DFT results

Hf (Cm) by DFT-r2SCAN => volume 22 Å³/atom; vs expt.: Hf (P63/mmc): volume 22.38 Å³/atom (diffraction)
Mg7Co2O9 (Fm-3m) by DFT-HSE06 => volume 9 Å³/atom
Cr4V16AsTe15 (Pm) by DFT-r2SCAN => volume 22 Å³/atom
B2 YZn by DFT-r2SCAN => volume 23 Å³/atom; vs expt.: volume 22.56 Å³/atom (diffraction)
CdZn(NH2)F3 (Cmc2_1) by DFT-HSE06 => volume 13 Å³/atom
GaTaO4 (Cmmm) by DFT-r2SCAN => volume 11 Å³/atom
Tm2HfSb6 (P-62m) by DFT-PBEsol => volume 25 Å³/atom
Pt3PbGe2 (Cmcm) by DFT-r2SCAN => volume 19 Å³/atom
EuZn7Ni8(CN)32 (C2) by DFT-r2SCAN => volume 17 Å³/atom
Bi23MoAs8Te24 (P1) by r2SCAN+rVV10 => volume 33 Å³/atom
Ga4Ti7O16 (R-3m) by DFT-r2SCAN => volume 12 Å³/atom
LiCo15(TeO3)8F16 (P1) by r2SCAN+U => volume 12 Å³/atom
RbIr4GaAl2Ge (P4/nmm) by r2SCAN+rVV10 => volume 17 Å³/atom
Y3O4F (C2/m) by DFT-r2SCAN => volume 14 Å³/atom
KSc11Se16 (R-3m) by DFT-r2SCAN => volume 27 Å³/atom
Ag3Cl2F2 (P-1) by DFT-r2SCAN => volume 19 Å³/atom
Ca2Zr4Ta4C9 (R-3m) by DFT-r2SCAN => volume 13 Å³/atom
BaZn(CN2)2 (I-42d) by DFT-r2SCAN => volume 15 Å³/atom; vs expt.: BaZn(CN2)2 (Pbca): volume 15.29 Å³/atom (293 K, diffraction)
Lu2Ge2O7 (P21) by DFT-r2SCAN => volume 11 Å³/atom; vs expt.: Lu2Ge2O7 (P41212): volume 12.43 Å³/atom (diffraction)
CsLi2Bi (P63/mmc) by r2SCAN+rVV10 => volume 33 Å³/atom
AuVO4 (C2/c) by r2SCAN+U => volume 15 Å³/atom
CuAu2Hg2 (I4/mmm) by DFT-r2SCAN => volume 19 Å³/atom
Li2ScHfN3 (R3m) by r2SCANh => volume 10 Å³/atom
CoPt (I4_1/amd) by DFT-r2SCAN => volume 13 Å³/atom; vs expt.: CoPt (P4/mmm): volume 13.34 Å³/atom (diffraction)